DFT results

- AlAgO2 in P6_3/mmc, start: HSE06: GW (G₀W₀@HSE06) calculated electronic band gap 3.37 eV; vs experiment: AlAgO2 (orthorhombic β, Pna21): band gap 2.95 eV
- LaAsTe in Pnma, temperature: 300: r2SCAN lattice thermal conductivity along the c axis at room temperature (BTE, r2SCAN) 2.82 W m-1 K-1
- CaSb4O8 in P-1: r2SCAN mass per unit volume 5.38 g/cc, E_hull (compound itself excluded from the hull) 310 meV atom⁻¹, cohesive energy (E_coh) 4.19 eV/atom
- Al2Nb3C (110) in P4_132: r2SCAN vacuum work function 4.06 eV
- NiGa2O4 in Imma: an estimate of the branch point (r2SCAN+U+rVV10) (remark: by a rule for s and p bands) charge neutrality level (CNL) measured from the top of the valence band 2.01 eV
- TaCuAg2Te4 in P-42m: r2SCAN+rVV10 total magnetic moment per atom 0.00 Bohr magnetons per atom
- Y6SbS4 in C2/m: r2SCAN mass per unit volume 4.89 g/cc, E_hull (compound itself excluded from the hull) 45 meV atom⁻¹, cohesive energy (E_coh) 5.43 eV/atom, electronic density of states at the Fermi level N(E_F) 0.40 per eV per atom
- MnCeSi2 in Cmcm: r2SCAN total magnetic moment per atom 0.00 Bohr magnetons per atom; vs experiment: net moment 0.5 μB/atom (extrapolated to infinite field, at 4.2 K, by magnetic measurements, on a polycrystal)
- BaAl2Si2 in I4/mmm: r2SCAN mass per unit volume 3.57 g/cc, E_hull (compound itself excluded from the hull) 12 meV atom⁻¹, cohesive energy (E_coh) 4.07 eV/atom, electronic density of states at the Fermi level N(E_F) 0.19 per eV per atom
- Cu3GeS4 in I-42m: r2SCAN ΔE_f -0.43 eV/atom
- Pd2CaSb (101) in Pnma: r2SCAN H adsorption energy (r2SCAN) -0.82 eV, adsorption energy of CO calculated with the r²SCAN functional -1.755 eV, ΔE(H*) − ΔE(CO*) computed with r2SCAN 0.94 eV
- La6SbI8 in R-3: r2SCAN+rVV10 calculated electronic band gap 0.00 eV